Computed values

crystal, symmetry, theory, remark, result, measured
orthorhombic barium platinate, Cmcm, r²SCAN, doubtful, electron effective mass 2.10 m_e, -
trigonal Zn3SiO2F6, P-3m1, HSE06+D3, -, "mass density 4.103 g/cm^3; ⟨dNN⟩ 1.756 Å; unit-cell edge length a 6.127 Å; cell length c 4.609 Å; ⟨dNN⟩ (O site, 3-fold coordination) 1.839 Å", -
trigonal Pb5HgSeTe5, P3m1, PET-OMAD-S (machine-learned potential), -, lowest zone-centre optic mode frequency (negative when imaginary) 19.33 cm-1, -
beta-mercury sulfide, F-43m, mBJ, -, "calculated direct gap Eg,dir 0.645 eV", "HgS (F-43m): optical gap = 0.54 eV (film, absorption edge from transmission and reflection)"